According to r²SCAN, rock-salt SrSe in Fm-3m (on the r2SCAN+rVV10 structure) has an ε_∞ of 4.72. Experimentally, it has an electronic permittivity of 4.24.
At the r²SCAN level, α-TeO2 in P4_12_12, no. 92 shows an ε_∞ of 5.00. Experiment gives it an electronic permittivity of 5.38 (alpha, tetragonal paratellurite, single crystal, along c, 300 K, FT-IR reflectance).
According to BLYP, NbSbO4 in Pna2_1, no. 33 has an ε_∞ of 5.58.
According to B3LYP, InBr in Cmcm, no. 63 (remark: it relaxed far from the starting structure) has an ε_∞ of 2.76. Experimentally, InBr (Cmcm) has an electronic permittivity of 6.5.
According to r2SCAN0, double perovskite Ca2AlNbO6 has an ε_∞ of 3.82.
At the HSE06 level, cubic ScF3 shows an ε_∞ of 2.01.
At the PBEsol+U level, TbFeO3 in Pnma, no. 62 (remark: on the crystal relaxed again in that, with a U of 3.5 eV on Fe) shows an ε_∞ of 6.45. In experiments on it, the electronic permittivity is 4.79 (orthorhombic perovskite, single crystal, along b, 300 K, infrared reflectivity fit).
At the r²SCAN level, zinc-blende InP in F-43m (on the r2SCAN+D4 structure) shows an ε_∞ of 9.63. As measured, it has an electronic permittivity of 9.5 (cubic).
At the HSEsol level, hardystonite (Ca2ZnSi2O7) shows an ε_∞ of 2.80.
According to GGA-PBEsol, chalcopyrite ZnSiAs2 (at the r²SCAN equilibrium geometry) (remark: on the structure from r²SCAN) has an ε_∞ of 13.1. In the lab, it shows an electronic permittivity of 10.475 (along c).
According to PBE0, chrysoberyl (BeAl2O4) has an ε_∞ of 2.96.
According to r2SCAN+rVV10 with independent particles and r2SCAN+rVV10's gap, α-SnS in Pnma, no. 62 (based on the r²SCAN-rVV10 crystal structure) has an ε_∞ of 12.9. When SnS (Pnma) is measured, the electronic permittivity is 14 (single crystal, along c, 300 K, oscillator fit to polarised far-infrared reflectivity).
According to HSE06, DyFeO3 in Pnma (on the r2SCAN+D3 structure) (remark: on the structure from r²SCAN+D3) has an ε_∞ of 4.99.
According to HSE06, triclinic Ag2Mo2O7 (remark: it relaxed far from the starting structure) has an ε_∞ of 4.21.
According to HSE06, BaFeF4 in Cmc2_1, no. 36 (geometry optimized at the r²SCAN+U level) (remark: on the structure from r²SCAN+U) has an ε_∞ of 2.36.
At the GGA-PBEsol level, 1:2 ordered perovskite Ba3MgTa2O9 shows an ε_∞ of 4.66.